Zn3Se2S in Imm2; PET-OMAD-S+D3(BJ) (machine-learned potential); heat of formation -0.69 eV atom⁻¹
Ta3Zr2 in R-3m, neutral Ta vacancy (V_{Ta}) (14-fold site), cell size N_atoms = 35; PBEsol; D(E) averaged from about 0.4 eV below to about 0.4 eV above E_F 1.283 states/eV per atom
manganese monophosphide in Pnma, (001) surface, 5.8 Å thick; PBEsol (remark: doubtful); mean nearest-neighbour (NN) spacing 2.226 Å; distance between the top and bottom atomic planes of the slab 5.067 Å; smallest interatomic separation 2.214 Å
CuAl2-type FeZr2, (101) surface, 4.2 Å thick; LDA; D(E) averaged from about 0.2 eV below to about 0.2 eV above E_F 1.248 states/eV per atom
InScN2 in P4/mmm, C substituting for N (C_{N}) (next to 2 In and 4 Sc), 1-in-16 replacement; LDA (remark: doubtful: it includes the strain energy of another functional's geometry); substitutional energy 4.47 eV
SiCO4 in P2, neutral Si vacancy (V_{Si}) (site 2 of 2), cell size N_atoms = 36; PBEsol; total magnetization of the cell 4 μB; highest spin moment of any atom 0.587 μB
ScGe2SbTe5 in P3m1, B substituting for Ge (B_{Ge}) (site 2 of 2), 1-in-8 replacement; rev-vdW-DF2; substitutional energy 2.70 eV
SiGe in P3m1, Ga substituting for Si (Ga_{Si}) (site 3 of 6), 1-in-18 replacement; PET-OMat-S (machine-learned potential); substitutional energy 0.30 eV
NiFeMn in P3m1; r²SCAN; cell length a 2.434 Å; length of lattice vector c 6.002 Å
Cd2TeSe in P-4m2; PBE+D3(BJ) (remark: doubtful: it includes the strain energy of another functional's geometry); excess enthalpy over a mechanical mixture of F-43m CdTe and F-43m CdSe 12.54 meV per atom
hafnium titanate in I41md; PBE+U+D3(BJ); excess enthalpy over a mechanical mixture of P42/mnm TiO2 and P42/mnm HfO2 20.62 meV per atom
chalcopyrite silver indium diselenide, (110) surface, 10.7 Å thick; PBEsol; electron affinity 4.69 eV
CaMnF4 in I4/mcm, In substituting for Ca, 1 in 4; HSEsol; theoretical max. energy gap near E_F 2.349 eV; theoretical HOMO-LUMO gap 1.113 eV; total magnetization of the cell 19 μB; highest spin moment of any atom 4.225 μB
lithium manganese dioxide in Fddd; WC; highest spin moment of any atom 3.472 μB; vs lab value: LiMnO2 (Pmmn): ordered moment = 3.69 μB (for Mn, 11 K, neutron powder diffraction)
ilmenite-type ZnGeO3 in R-3; PBE; cell length a 5.042 Å; length of lattice vector c 14.06 Å; mass density 5.989 g/cc; mean nearest-neighbour (NN) spacing 1.928 Å; average bond length from Ge to its 6 closest atoms 1.932 Å; vs lab value: a = 4.957, c = 13.86 Å (ilmenite type, high-pressure phase)
Mg2AsH in P4/mmm, C substituting for As (C_{As}), 1-in-8 replacement; PBEsol; substitutional energy 3.57 eV
GaInS2, nanosheet; PBEsol (remark: doubtful); ionisation energy 6.40 eV
In3AlP2Sb2 in Cm; PBE; heat of formation -0.19 eV atom⁻¹
NbHfSe4 in P2/m; PBE+D3(BJ); D(E) averaged from about 0.2 eV below to about 0.2 eV above E_F 0.423 states/eV per atom
SnC2Si2 in Cm; MACE-MPA-0 (machine-learned potential); heat of formation 0.43 eV atom⁻¹
LiSi2N3 in Cmc21, Sb substituting for Si, 1 in 12; mBJ; theoretical max. energy gap near E_F 2.254 eV; theoretical HOMO-LUMO gap 1.206 eV; vs lab value: undoped LiSi2N3 (Cmc21): optical gap = 6.4 eV (the energy of exciton creation, at an unstated temperature, by diffuse reflectance)
PtSnSe4 in P2/m, nanosheet, layer number N = 1; WC; theoretical E_g^dir 1.284 eV
NaCl-type thallous bromide, (001) surface, 10.2 Å thick; r2SCAN+SOC; electron affinity 3.11 eV
Al2Sc3N5 in C2/m; MACE-MPA-0 (machine-learned potential); heat of formation -1.58 eV atom⁻¹
TiZrBa2O6 in P4/mmm; LDA; theoretical VBM–CBM gap 2.29 eV; vs lab value: TiZrBa2O6 (alloy, Pm-3m): band gap = 3.3 eV (diffuse reflectance)
Cu2Sb-type manganese aluminum germanide in P4/nmm, (100) surface, 3.9 Å thick; LDA; D(E) averaged from about 0.2 eV below to about 0.2 eV above E_F 0.891 states/eV per atom; electron spin polarization in an energy window around E_F -51.66 %; highest spin moment of any atom 3.396 μB
CdI2-type FeBr2 in P-3m1; r²SCAN; D(E) averaged from about 0.2 eV below to about 0.2 eV above E_F 0.818 states/eV per atom; average Fermi velocity 1.569 10⁵ m/s; electron spin polarization in an energy window around E_F -100 %; highest spin moment of any atom 3.577 μB; vs lab value: ordered moment = 4.2 μB (for Fe, 4.2 K)
TiHf2GeO8 in Cm, neutral O vacancy (V_{O}) (site 1 of 8), cell size N_atoms = 36; PBE; average outward relaxation of the first-neighbor shell around the defect -0.030 Å; maximum displacement of a host atom from its unrelaxed position 0.105 Å
NiCoMn2P2 in Pmn21; MACE-MPA-0 (machine-learned potential); Hill-averaged shear modulus G_H 90.42 GPa; Young's modulus (Voigt–Reuss–Hill average) 220.2 GPa; Poisson's ratio (Hill) 0.218; longitudinal sound speed in the polycrystalline material 5.953 km s⁻¹; aggregate shear-wave velocity V_S 3.576 km s⁻¹; Debye temperature from elastic constants 524.3 K
rock-salt PbTe in Fm-3m, Sb substituting for Pb, 12.5% Sb; PBEsol (remark: doubtful: the moment doesn't fit the electron count, so bands are partly filled on this k-mesh); total magnetization of the cell 0.697 μB; highest spin moment of any atom 0.160 μB
Ge2SiN4 in Cc, neutral N vacancy (V_{N}) (site 2 of 4), relative to the pure elements, supercell of 28 atoms; r²SCAN; formation enthalpy 3.57 eV
CsRbO2 in Imm2, (100) surface, 10.5 Å film; PBEsol; mean nearest-neighbour (NN) spacing 2.145 Å; distance between the top and bottom atomic planes of the slab 8.566 Å; smallest interatomic separation 1.497 Å